Ni₂O₆RuSc (R3) was studied in r2SCAN+U, where its computed bandgap equals 1.19 eV.
CuGaRh₂ (Fm3̄m) (pair: Cu Ga) was studied in PET-MAD, in a cluster expansion on structures that the potential relaxed and DFT didn't, where its order–disorder Tc (MLIP cluster expansion) equals 1288 K, its temperature for complete loss of chemical long-range order from an MLIP cluster expansion (CE) equals 1350 K, its antisite fraction at 1000 K from an MLIP-based cluster expansion equals 4.8 % and its cluster-expansion ordering energy based on a machine-learned interatomic potential equals 39 meV per atom.
Lu4Ru7Ge6 (Im-3m) was studied in r2SCAN, where its net magnetic moment μ equals 0.00 μB/atom.
Within r2SCAN, As₇NaRb₂ (P1) is found to have a net magnetic moment μ of 0.00 μB/atom.
PRhZr (Pnma) was studied in r2SCAN, where its mismatch between the occupied parts of the Rh d band and the copper d band equals 0.74 eV.
H₂NiO₃Sr₃ (P4/mmm) was studied in r2SCAN, where its largest local moment equals 1.12 μB, its μ0M equals 0.00 T and its ferromagnetic stabilization energy relative to the lowest competing magnetic order equals -266 meV per magnetic atom.
Within r2SCAN+U, Cr₂O₅V (Cc) is found to have a ρ_calc of 4.87 g/cm^3.
Within HSE06, GeAs2Te4 (C2/m) is found to have a computed min. direct gap of 0.62 eV.
Within r2SCAN+rVV10, KHoS2 (I4/mcm) (remark: 4f moments left out) is found to have a net magnetic moment μ of 0.00 μB/atom.
CrK₂O₄Sc (R3̄m) (double counting: following, kelvin: 600) was studied in PBEsol+DMFT at 600 K, where its spectral weight on magnetic ions normalised to the total at the poorer edge of the DMFT energy gap, assigned 0 if there is no gap or a broad band sets it equals 80 %.
CaLiO₄V (Imma) was studied in r2SCAN, where its computed bandgap equals 3.72 eV.
Co₃H (P6₃/mmc) was studied in r2SCAN, where its average volume per atom equals 8.5 Å^3/atom.
Within r2SCAN+rVV10, RbZn2SbAs (P4/mmm) is found to have an E_form of -0.40 eV/atom.
Within PBEsol, Fe₂KSe₂ (I4/mmm) is found to have a ρ_calc of 5.46 g/cm^3 and a density of states at the Fermi level of 0.47 per eV per atom.
Within r2SCAN+rVV10, a (100)-oriented bcc Ta surface is found to have an electron work function of 3.91 eV. In experiments on it, the work function is 4.1 eV (single crystal, (100) face, value recommended in a review of measurements).
Within r2SCAN with spin-orbit coupling, TlLaHf2S6 (Pmc21) is found to have a valley splitting energy at the top of the valence band with the r2SCAN meta-GGA of 0.000 meV.